TiFe2Be (space group Fm-3m)
functional: r²SCAN
remark: the magnetic order is undecided
max. atomic moment: 1.54 μ_B
μ0M: 0.52 T
abs(P(EF)): 81 %

dicesium manganese tetrachloride (space group I4/mmm)
functional: r²SCAN+U+rVV10
max. atomic moment: 4.47 μ_B
μ0M: 0.00 T
energy advantage of parallel spin alignment over the best alternative arrangement: -27 meV per magnetic atom
measured: ordered moment 4.9 μB (α (low-temperature, K2NiF4 type), for Mn, 4.2 K, neutron diffraction)

GaNi2Co3Mn2 (space group P4mm)
functional: r²SCAN
max. atomic moment: 3.54 μ_B
μ0M: 1.69 T
abs(P(EF)): 30 %
energy advantage of parallel spin alignment over the best alternative arrangement: 34 meV per magnetic atom

V2SiO4 (space group Fd-3m)
functional: r²SCAN
max. atomic moment: 2.05 μ_B
μ0M: 0.00 T
energy advantage of parallel spin alignment over the best alternative arrangement: -448 meV per magnetic atom

AlCr2 (space group I4/mmm)
functional: r²SCAN
max. atomic moment: 2.38 μ_B
μ0M: 0.00 T
abs(P(EF)): 0.0 %
energy advantage of parallel spin alignment over the best alternative arrangement: -279 meV per magnetic atom
measured: ordered moment 0.95 μB (for Cr)

Zn2Co3Se5 (space group I-4m2)
functional: r²SCAN
max. atomic moment: 2.30 μ_B
μ0M: 0.00 T
energy advantage of parallel spin alignment over the best alternative arrangement: -158.6 meV per magnetic atom

dicobalt boride (space group I4/mcm)
functional: r²SCAN
max. atomic moment: 1.43 μ_B
abs(P(EF)): 47 %
energy advantage of parallel spin alignment over the best alternative arrangement: 46 meV per magnetic atom
measured: ordered moment 0.764 μB (for Co, saturation magnetization)

PtFe6MnN2 (space group I4/mmm)
functional: r²SCAN
max. atomic moment: 3.14 μ_B
μ0M: 2.13 T
abs(P(EF)): 61 %
energy advantage of parallel spin alignment over the best alternative arrangement: 20.7 meV per magnetic atom

ZnNiMn (space group P-4m2)
functional: r²SCAN
remark: the magnetic order is undecided
max. atomic moment: 3.70 μ_B
μ0M: 1.33 T
abs(P(EF)): 5 %
energy advantage of parallel spin alignment over the best alternative arrangement: 1 meV per magnetic atom

Co3Be4S7 (space group I-4m2)
functional: r²SCAN
max. atomic moment: 2.14 μ_B
μ0M: 0.00 T
energy advantage of parallel spin alignment over the best alternative arrangement: -197 meV per magnetic atom

AlMnPt2 (space group I4/mmm)
functional: r²SCAN
max. atomic moment: 3.97 μ_B
μ0M: 0.88 T
abs(P(EF)): 15 %
energy advantage of parallel spin alignment over the best alternative arrangement: 53 meV per magnetic atom

CrMoO3 (space group R-3)
functional: r²SCAN+U
max. atomic moment: 2.42 μ_B
μ0M: 0.00 T
energy advantage of parallel spin alignment over the best alternative arrangement: -171 meV per magnetic atom

Heusler AlMnNi2
functional: r²SCAN
max. atomic moment: 3.63 μ_B
μ0M: 1.16 T
abs(P(EF)): 56 %
energy advantage of parallel spin alignment over the best alternative arrangement: 48 meV per magnetic atom

CmNiSnH2 (space group P63/mmc)
functional: r²SCAN
remark: the magnetic order is undecided
max. atomic moment: 6.58 μ_B
μ0M: 0.00 T
abs(P(EF)): 0.0 %
energy advantage of parallel spin alignment over the best alternative arrangement: -1 meV per magnetic atom

tetragonal bismuth iron oxide
functional: r²SCAN+U
max. atomic moment: 3.73 μ_B
μ0M: 0.00 T
energy advantage of parallel spin alignment over the best alternative arrangement: -139 meV per magnetic atom
measured: BiFeO3 (R3c): ordered moment 3.8 μB (for Fe, approximate), saturation magnetisation 0.0013 T (298 K, approximate, epitaxial film of an antiferromagnet)

rubidium trichloromanganate (space group Pm-3m)
functional: r²SCAN+U
max. atomic moment: 4.47 μ_B
μ0M: 0.00 T
energy advantage of parallel spin alignment over the best alternative arrangement: -39 meV per magnetic atom
measured: RbMnCl3 (phase not stated): ordered moment 3.9 μB (for Mn, 4.2 K, from (100)+(003)+(101) magnetic lines, neutron diffraction)